Simulation summary

Formula; Symmetry; System; Method; Remark; Result; measured
rhombohedral InGaAl2O6; R3; tin replacing aluminum (site 2 of 2), on 1 of 8 sublattice sites; PBEsol; -; substitution energy 5.61 eV; -
Mg5ZnCdSe7; Imm2; neutral Cd interstitial, 28-atom cell; r²SCAN; -; maximum displacement of a host atom from its unrelaxed position 2.985 Å; -
tetragonal diiron silicide; I4/mmm; antimony replacing silicon, on 1 of 9 sublattice sites; r2SCAN+rVV10; -; "electronic DOS in a window of about ±0.4 eV centered on the Fermi energy 0.656 states/eV per atom; spin polarisation in the vicinity of the Fermi level -44.41 %; net spin magnetisation per cell 38.28 μ_B; maximum local spin moment 2.314 μ_B"; -
monoclinic bismuth niobate (010) surface; P2/c; 5.7 Å slab; HSE06@PBE; -; theoretical minimum direct energy gap 4.298 eV; bulk BiNbO4 (P-1): band gap 3.36 eV (powder, diffuse reflectance)
monoclinic aluminum tantalate (001) surface; P2/c; 7.3 Å slab; HSE06@PBE; -; theoretical minimum direct energy gap 4.864 eV; -
trigonal HfZr2CN2 (10-10) surface; P-3m1; 5.6 Å slab; r²SCAN; doubtful: it includes the strain energy of another functional's geometry; γ_surf 2.87 J/m²; -
monoclinic Mg3Zn2O5; C2/m; -; PBEsol; -; conduction-band effective mass 0.29 mₑ; -
yttrium antimonide; -; thin film exposing the (001) face, roughly 9 angstroms thick; PBEsol; -; theoretical VBM–CBM gap 0.00 eV; -
monoclinic HgMgZn4S4Se2; Cm; -; r²SCAN; -; "ρ_calc 4.838 g/cm3; average nearest-neighbor distance ⟨dNN⟩ 2.386 Å; cell length a 20.62 Å; cell length b 3.943 Å; c-axis length 6.525 Å; conventional unit cell angle β 90.23 deg"; -
orthorhombic ZrTiNbN3 (010) surface; Imm2; 8.9 Å slab; PET-OMAD-S (machine-learned potential); -; γ_surf 1.24 J/m²; -
W2MoTeS3Se2; -; atomically thin sheet; revTPSS; doubtful; VBM depth below vacuum 5.05 eV; -
SiGe; Cm; -; PET-MAD-S 1.6 (machine-learned potential); -; V/N 21.4 A^3/atom; -
monoclinic Hf2Zr4CN5; C2/m; -; WC; doubtful: it includes the strain energy of another functional's geometry; formation energy from the elements -2.00 eV atom⁻¹; -
zinc-blende gallium phosphide (110) surface; F-43m; 5.8 Å slab; SevenNet-l3i5 (machine-learned potential); -; γ_surf 0.74 J/m²; surface energy 1.9 J/m² (zinc-blende, (110) face)
monoclinic MgCdZn2O4; P2/m; -; PBEsol; -; "ρ_calc 6.517 g/cm3; average nearest-neighbor distance ⟨dNN⟩ 2.153 Å; average distance d_avg from Mg to the 6 nearest atoms 2.179 Å; average distance d_avg from Cd to the 6 nearest atoms 2.278 Å"; -
β-sodium borohydride (001) surface; P4_2/nmc; 11.6 Å slab; PBEsol+D3(BJ); -; electron affinity 0.89 eV; -
monoclinic Sb4Se3Te3 (010) surface; C2/m; 8.3 Å slab; PET-OMat-S (machine-learned potential); -; γ_surf 0.17 J/m²; -
SnSeO4; -; atomically thin sheet; optB88-vdW; -; electron affinity 4.72 eV; -
wurtzite indium nitride (10-10) surface; P6_3mc; 9.2 Å slab; HSEsol; -; theoretical VBM–CBM gap 1.01 eV; bulk InN (P63mc): band gap 0.7 eV (photoluminescence)
3C-silicon carbide (110) surface; -; H-terminated 9.3 Å slab; LDA; -; electron affinity 3.31 eV; -
molybdenite (molybdenum disulfide); P6_3/mmc; neutral vacant sulfur site, periodic cell with 24 atoms; LDA; -; theoretical HOMO-LUMO energy gap ΔEHL 0.171 eV; -
hexagonal lanthanum chloride; -; -; PBEsol; -; formation energy from the elements -2.51 eV atom⁻¹; formation enthalpy -255.91 kcal/mol (298 K, solution calorimetry)
rhombohedral Sb2Se2Te; R3m; atomically thin sheet, thickness 1 layer; PBE0@PBE; doubtful; VBM depth below vacuum 5.89 eV; -
trigonal cobalt ditelluride; P-3m1; atomically thin sheet, 3L; LDA (VWN); -; electronic DOS in a window of about ±0.2 eV centered on the Fermi energy 0.578 states/eV per atom; -